Simulation summary

ScCrH2 (Pmmm) was studied in DFT-PBEsol, where its ρ equals 4.108 g/cm³, its mean nearest-neighbour distance equals 1.812 Å, its length of lattice vector a equals 2.970 Å, its cell parameter along the b axis equals 3.177 Å, its c equals 4.241 Å and its mean distance d_avg of the 4 nearest atoms from the Cr site equals 1.757 Å.

Sn (elemental tin) (Fm-3m) was studied in GFN1-xTB (tight binding), where its compression modulus equals 188 GPa. In the lab, Sn (I41/amd) shows a bulk modulus of 58.2 GPa (cast).

Within DFT (LDA), WTaAl6 (C2/m) is found to have a DOS within ~0.2 eV of E_F of 0.394 states/eV per atom.

A two-dimensional structure of Bi5SbTe9 (under an in-plane biaxial strain of +0.5%) was studied in HSEsol, where its E_vac − E_VBM equals 5.65 eV.

Within DFT (LDA), LuRu2Si2 (I4/mmm) is found to have a DOS within ~0.2 eV of E_F of 0.506 states/eV per atom.

MoSeTe (P-6m2) (under biaxial strain of -3% in the (0001) plane) was studied in DFT (LDA), where its strain energy per atom equals 26.03 meV per atom and its ⟨σ_∥⟩ (tension positive) equals -6.732 GPa.

Within DFT-PBEsol, ordered CuCl0.5Br0.5 (Amm2) is found to have a length of lattice vector a of 3.457 Å, a cell parameter along the b axis of 3.506 Å, a c of 11.28 Å, a ρ of 5.891 g/cm³ and a mean nearest-neighbour distance of 2.508 Å.

Within HSE06@PBE, LiAsO2 (P4mm) is found to have a computed band gap of 2.09 eV.

AlBNP (P-6m2) was studied in rev-vdW-DF2, where its cell volume per atom equals 15.6 Å3/atom.

Within HSE06@PBE, ordered GaAs0.5P0.5 (P3m1) is found to have a computed direct band gap of 1.721 eV. Experiment gives GaAs0.5P0.5 (alloy, F-43m) a smallest direct gap of 2.04 eV (polycrystal, 1e+17 carriers per cm³, 300 K, electroreflectance).

Within DFT (LDA), a two-dimensional structure of Nb2CS2 is found to have a vacuum work function of 5.73 eV.

PrRu3C2 (P6/mmm) was studied in DFT-PBE (remark: doubtful), where its DOS within ~0.2 eV of E_F equals 1.060 states/eV per atom.

MnNiP (Pnma) was studied in DFT (LDA), where its net magnetic moment μ equals 0.60 μB per atom.

MgZn5O6 (R3) (under biaxial strain of +1.5% in the (10-10) plane) was studied in DFT-PBEsol, where its cell volume per atom equals 12.0 Å3/atom.

HfVSiGe (Pmm2) (+1.2% biaxial strain in the (001) plane) was studied in DFT-PBEsol, where its length of lattice vector a equals 2.997 Å, its cell parameter along the b axis equals 8.421 Å, its c equals 5.032 Å, its ρ equals 8.633 g/cm³, its mean nearest-neighbour distance equals 2.632 Å and its min. Hf–1NN distance equals 2.841 Å.

Within DFT-r2SCAN, In6NP3Sb2 (P3m1) (-2.4% uniaxial strain along [1-100]) (remark: doubtful: the k-mesh, or the interpolation on it, may be too coarse) is found to have a DOS within ~0.4 eV of E_F of 0.074 states/eV per atom.

Within DFT-PBE, CuPt-type GaAs0.5Sb0.5 is found to have a cell volume per atom of 26.7 Å3/atom.

Within DFT-PBEsol, CuZr (Pm-3m) (uniaxial strain ε = -0.5% along [110]) is found to have a ρ of 7.670 g/cm³, a mean nearest-neighbour distance of 2.789 Å, a min. Zr–1NN distance of 2.789 Å, a d_max from Zr to its first coordination shell of 2.795 Å and a mean lateral strain ε_lat of 0.204 %. Measurements on unstrained CuZr (amorphous) find a density of 7.404 g/cm³.

ordered GeS0.5Se0.5 (R-3m) was studied in SevenNet-0 (machine-learned potential), where its lowest zone-center optical phonon frequency (negative if imaginary) equals -152.0 cm⁻¹.

Within SevenNet-l3i5 (machine-learned potential), HfO2 (hafnium(IV) oxide) (P42/nmc) (under biaxial strain of +1.6% in the (001) plane) is found to have a strain energy per atom of 10.03 meV per atom and a ⟨σ_∥⟩ (tension positive) of 8.787 GPa.

Within MACE-MPA-0 (machine-learned potential), HfZrIrP (Pm) (remark: without LO-TO splitting) is found to have a highest Γ-point phonon frequency of 278 cm⁻¹.

ordered In0.2Ga0.4Al0.4As (Cm) (uniaxial strain ε = +2% along [010]) was studied in DFT (LDA), where its hole effective mass (harmonic mean over directions) equals 0.066 m₀.

ordered Sn0.25Si0.75C (Amm2) (uniaxial strain ε = +0.8% along [100]) was studied in DFT-r2SCAN, where its hole effective mass (harmonic mean over directions) equals 0.447 m₀, its strain energy per atom equals 0.874 meV per atom and its uniaxial stress σ (positive in tension) equals 3.081 GPa.

Within DFT-r2SCAN, ordered TiCoGe0.5Si0.5 (P-6) (uniaxial strain ε = +3% along [0001]) is found to have a length of lattice vector a of 5.989 Å, a c of 7.674 Å, a ρ of 6.568 g/cm³, a mean nearest-neighbour distance of 2.408 Å, a min. Ti–1NN distance of 2.586 Å and a d_max from Ti to its first coordination shell of 3.107 Å.

Within optB88-vdW, delta′-niobium(III) nitride (uniaxial strain ε = -1% along [0001]) (remark: without LO-TO splitting) is found to have a highest Γ-point phonon frequency of 684 cm⁻¹.

RuH3 (R-3c) was studied in DFT (LDA), where its DOS within ~0.2 eV of E_F equals 0.538 states/eV per atom and its maximum spin magnetic moment on a single atom equals 0.000 μ_B.

Si (elemental silicon) (C2/m) was studied in DFT (LDA), where its cell volume per atom equals 20.3 Å3/atom. Experiment gives Si (Fd-3m) a volume of 20.02 Å³/atom (diffraction).

ordered In0.75Ga0.25Te (P3m1) (under biaxial strain of -2% in the (0001) plane) was studied in PBE+D3(BJ), where its cell volume per atom equals 32.6 Å3/atom.

Within DFT-PBEsol, Ag3SCl (R3) is found to have a G_H of 13.97 GPa, a polycrystalline Young's modulus (Hill) of 38.87 GPa, an elastic modulus C11 of 88.54 GPa, an elastic modulus C12 of 60.25 GPa and an elastic modulus C13 of 45.03 GPa.

LiPd4AuAl2 (R-3m) was studied in PET-OMat-S (machine-learned potential), where its lowest zone-center optical phonon frequency (negative if imaginary) equals 80.53 cm⁻¹.

Within DFT-r2SCAN, PbRuPAs (P3m1) is found to have an E_form of 0.03 eV/atom.

Within PET-OMAD-S+D3(BJ) (machine-learned potential), GaSb (gallium(III) antimonide) (uniaxial strain ε = -1.6% along [001]) (remark: without LO-TO splitting) is found to have a highest Γ-point phonon frequency of 227 cm⁻¹. Experimentally, GaSb (F-43m) has a highest zone-centre phonon of 226 cm⁻¹ (by Raman scattering, on a bulk sample).